Calculated properties

When CsAgO [I4/mmm] is calculated with r2SCAN, the volume per atom is 27.2 Å^3/atom. When CsAgO (I4/mmm) is measured, the volume is 26.96 Å³/atom (diffraction).

We ran r2SCAN on KCuMnF₆ [C2/c] and found that its volume per atom is 15.1 Å^3/atom.